DFT results

| crystal | symmetry | case | theory | computed energy band gap [eV] | experiment |
|---|---|---|---|---|---|
| delafossite LaCuO2 | R-3m | at 16 GPa | HSE06 hybrid DFT | 3.97 | - |
| LiInO2 | I4_1/amd | - | HSE06@PBE | 3.31 | optical gap 4.0 eV (from a Tauc plot, at an unstated temperature, by diffuse reflectance, on a powder) |
| zinc-blende BP | F-43m | +0.5% uniaxial strain along [111] | PBE+D3(BJ) | 1.19 | unstrained BP (F-43m): band gap 2.0 eV (298 K) |
| Mg4Ag4Sb3As | P-43m | - | DFT (PBEsol) | 0.00 | - |
| rhombohedral KNbO3 | - | -2.25% biaxial strain in the (0001) plane | GW (G₀W₀@PBE) | 3.25 | - |
| ScInAlN3 | P3m1 | - | HSEsol | 2.87 | - |
| CuPt-ordered InGaAs2 | R3m | - | HSE06 hybrid DFT | 0.48 | Ga0.5In0.5As (alloy): band gap 0.8 eV (polycrystal, 100 K, direct, n = 5e16 to 2.5e18 cm-3, photoconductivity) |
| TlSe-type TlInS2 | - | - | DFT (PBEsol) | 0.65 | TlInS2 (C2/c): band gap 2.2 eV (indirect) |
| Rb2Te | Fm-3m | on the lattice of K2Te | GW (G₀W₀@PBE) | 3.62 | unstrained Rb2Te (phase not stated): band gap 3.3 eV |
| cubic Rb2S | - | - | HSE06 hybrid DFT | 3.04 | - |
| β-Li3Sb | - | at 1.5 GPa | PBE+D3(BJ) | 0.78 | Li3Sb (β, Fm-3m) at ambient pressure: band gap 1.25 eV |
| zincblende ZnSe | - | - | DFT (PBEsol) | 1.23 | band gap 2.7 eV (zincblende, 298 K) |
| AlB3N4 | P-43m | +3.38% shear strain between [110] and [001] | GW (G₀W₀@PBE) | 4.92 | - |
| ScInGaN3 | P3m1 | +0.75% biaxial strain in the (0001) plane | DFT (PBEsol) | 1.56 | - |
| LiPGeO4 | I-4 | - | WC | 3.02 | - |
| LiBGeO4 | I-4 | - | HSE06@PBE | 6.68 | - |